Computed values

formula & space group & case & observed & theory & remark & highest Γ-point phonon frequency [cm^-1] \\
\hline
cubic Cs2AgInCl6 & - & - & highest zone-centre phonon 298 cm⁻¹ (powder, Raman spectroscopy) & optB88-vdW & without LO-TO splitting & 273 \\
MgZnO2 & R-3m & +0.8% biaxial strain in the (0001) plane & - & PBE+D3 & doubtful; without LO-TO splitting & 524 \\
InCu3O2 & R-3m & - & - & SevenNet-0 (machine-learned potential) & doubtful: it relaxed to a cell whose proportions differ from the given one's by over 8%; without LO-TO splitting & 571 \\
WTe2 & - & isolated sheet & - & r2SCAN meta-GGA & without LO-TO splitting & 245 \\
Zn2SeTe & P-4m2 & - & - & DFT-LDA & without LO-TO splitting & 206 \\
Cd2SeTe & P3m1 & at 4 GPa & - & DFT-LDA & without LO-TO splitting & 205 \\
Zn2STe & P63mc & - & - & PET-OMat-S (machine-learned potential) & without LO-TO splitting & 306 \\
tetradymite-type Sb2SeTe2 & - & +3% biaxial strain in the (0001) plane, other dimensions held & unstrained Sb2SeTe2 (rhombohedral tetradymite-type, R-3m): highest zone-centre phonon 168 cm⁻¹ (300 K, polarised micro-Raman) & MACE-MPA-0+D3(BJ) (machine-learned potential) & without LO-TO splitting & 171 \\
hcp Ag & - & -3.6% biaxial strain in the (0001) plane & - & r2SCAN meta-GGA & without LO-TO splitting & 161 \\
cubic BaTiO3 & Pm-3m & +2% biaxial strain in the (001) plane & unstrained BaTiO3 (P4mm): highest zone-centre phonon 515 cm⁻¹ (single crystal, Raman) & DFT (PBE) & without LO-TO splitting & 449 \\
LuTaO4 & Pc & - & - & MACE-MPA-0 (machine-learned potential) & without LO-TO splitting & 803 \\
SnZr3SSe7 & P3m1 & - & - & PET-OMat-S+D3(BJ) (machine-learned potential) & without LO-TO splitting & 307 \\
Mg3As2 & Pn-3m & on the lattice of Mg3P2 & - & DFT (PBE) & without LO-TO splitting & 385 \\
HgZn3S4 & Pm & +3% biaxial strain in the (010) plane, other dimensions held & - & Stillinger-Weber (force field) & without LO-TO splitting & 432 \\
B2 ScAl & Pm-3m & - & - & r2SCAN meta-GGA & without LO-TO splitting & 294 \\
rock-salt ScSb & - & - & - & r2SCAN meta-GGA & without LO-TO splitting & 210 \\